Computed values

[PBEsol] Ni4AgCuSn2 [R3m]: heat of formation = 0.0 eV/atom
[WC] rhombohedral VAlC2 [R3m, rhombohedral]: calculated band gap = 0.8 eV
[HSE06@PBE] Ga5AlP3As3 [Cm], +2% uniaxial strain along [100]: calculated smallest valence-to-conduction band gap at the same k-point = 1.837 eV
[r²SCAN] orthorhombic CoMnSi [Pnma, orthorhombic]: cell volume per atom = 12 Å^3/atom [measured: volume 12.27 Å³/atom (diffraction)]
[MACE-MPA-0 (machine-learned potential)] monoclinic NiPt2IrSi4 [Pm, monoclinic], +1.5% biaxial strain in the (100) plane, other dimensions held: E_strain = 7.677 meV atom⁻¹, mean biaxial stress (tension positive) = 5.474 GPa
[PBEsol] cubic InAgPdFe [F-43m, cubic], at 4 GPa (remark: without LO-TO splitting): top zone-centre optical mode = 184 1/cm
[PBE] trigonal Ga3InN4 [P3m1, trigonal], -2.4% uniaxial strain along [0001]: cell volume per atom = 13 Å^3/atom
[r²SCAN+D3(BJ)] monoclinic Ga3InSe4 [Cm, monoclinic], -0.8% biaxial strain in the (100) plane: calculated smallest valence-to-conduction band gap at the same k-point = 1.351 eV